crystal	symmetry	case	experiment	method	remark	result
Ag2GaVO2(AsO4)2 (100) surface	Pna21	-	-	r2SCAN+rVV10	-	E_vac − E_VBM 6.7 eV
Ba3SiO	R-3c	-	Ba3SiO (orthorhombic inverse perovskite, Pnma): band gap = 0.62 eV (ceramic, 300 K, diffuse reflectance)	hybrid DFT (HSE06)	-	theoretical smallest valence-to-conduction band separation at the same k-point 0.44 eV; theoretical band gap in the presence of spin-orbit coupling 0.43 eV
HP-Bi2O3	P31c	(10-10) surface	-	r2SCAN+rVV10	-	surface energy γ 0.6 J/m^2
Fe2Pd	Immm	(103) surface	-	DFT (r2SCAN)	-	surface energy γ 2.0 J/m^2
BeZn3Al4Sb4Te4	Pm	anion: Te	-	r2SCAN+rVV10	-	hydrolysis reaction energy ΔE for H2Te generation -1.72 eV per H₂O
Bi3SbS6	C2/m	-	-	r2SCAN+D4	-	formation energy from the elements -0.4 eV/atom
hafnium aluminum silicide (Hf2Al5Si)	P-4m2	(112) facet	-	DFT (r2SCAN)	-	work function φ 4.1 eV
potassium lithium telluride (KLiTe)	P63/mmc	-	-	HSE06+D3	-	theoretical bandgap 3.5 eV
sodium iron platinum oxide (NaFePtO4)	Pmc21	-	-	r2SCAN+U	-	atomic volume 11 Å³ per atom
cobalt beryllium phosphide (CoBeP)	Pnma	-	-	DFT (r2SCAN)	-	B_0 162 GPa
niobium vanadium oxide (Nb3V3O8)	P21/m	-	-	r2SCAN+U	-	B_0 170 GPa
ordered Ba0.8Sr0.2O	Cmcm	-	-	hybrid DFT (HSE06)	-	formation energy from the elements -2.6 eV/atom
titanium silver carbide (Ti4Ag9C3)	P-3m1	-	-	DFT (r2SCAN)	-	smallest principal value of the phonon-limited resistivity tensor at 300 K 6.96 micro-ohm cm; ratio of the resistivity along the least conductive direction to that along the most conductive 3.96; Ziman resistivity ρ_e-ph at T = 77 K (r²SCAN) 1.39 micro-ohm cm; temperature coefficient of the phonon-limited resistivity at 300 K in r2SCAN 0.398 % per K; Drude relaxation time at 300 K (r2SCAN) 23.7 fs; Drude plasma frequency calculated with r2SCAN 4.72 eV
barium niobium oxide (BaNb2O6)	Cm	-	-	DFT (r2SCAN)	-	max. thickness-shear k² 74.9 %
magnesium tin sulfide (MgSn2S4)	Fd-3m	-	-	r2SCAN, from the optical spectrum	-	Drude plasma frequency 3.24 eV
niobium nickel boride (Nb5Ni2B5)	Cmcm	-	-	DFT (PBEsol)	-	ρ(300 K) for 8 nm × 8 nm wire 26.1 micro-ohm cm
MoSb2O6	Fmm2	-	-	r2SCAN+U	-	crystallographic density D_x 5.55 g/cm3; energy relative to competing phases 58 meV/atom
La5AsS4	I4/mmm	-	-	DFT (r2SCAN)	-	electron–phonon coupling constant times mean square phonon energy 107 meV²; ω_log (r2SCAN, with any SOC correction) 14.6 meV
cesium bismuth antimonide (CsBiSb)	Fmmm	-	-	hybrid DFT (HSE06)	-	theoretical smallest valence-to-conduction band separation at the same k-point 1.24 eV; theoretical band gap in the presence of spin-orbit coupling 0.98 eV
Cd2Si2AsP3	C2	-	-	hybrid DFT (HSE06)	-	theoretical bandgap 1.9 eV
KTi2SbO6	Pmm2	-	-	DFT (r2SCAN)	-	formation energy from the elements -2.7 eV/atom
TeSeO4	Cc	-	density = 4.927 g/cm³ (X-ray diffraction)	r2SCAN+rVV10	-	crystallographic density D_x 4.95 g/cm3; energy relative to competing phases -5 meV/atom; atomisation energy per atom 3.72 eV/atom
CdZnGe2O6	R3	-	-	hybrid DFT (HSE06)	-	magnetization M 0.0 μ_B/atom
Mo7Si	Pm-3	-	-	DFT (r2SCAN)	-	intrinsic resistivity at 300 K 47 micro-ohm cm
yttrium thorium nitride (YTh3N5)	Cmcm	-	-	DFT (PBEsol)	-	crystallographic density D_x 9.74 g/cm3; energy relative to competing phases 82 meV/atom
Ni2Si	Pnma	-	-	r2SCAN, for the best-conducting or the mean polarisation	above a zero of ε1 at 1.66 eV that is too damped to count	lowest plasmon resonance energy (max-conductivity or avg. polarization) 21.58 eV
titanium aluminum oxide (Ti2AlO)	P63/mmc	-	-	r2SCAN+rVV10	-	theoretical bandgap 0.0 eV
HfNb3C3N	P4/mmm	-	-	DFT (r2SCAN)	-	theoretical bandgap 0.0 eV
CaGeSi4	P-3m1	-	-	DFT (PBEsol)	-	shear modulus μ 43 GPa; E 108 GPa
palladium rhenium oxide (PdRe2O8)	C2	-	-	vdW-DF3-opt2	-	atomic volume 16 Å³ per atom
FeCo5Ga4	P4/mmm	(105) surface	-	DFT (r2SCAN)	-	work function φ 4.7 eV
CsRbLuGaO4	I-4	-	-	r2SCANh	-	theoretical bandgap 4.6 eV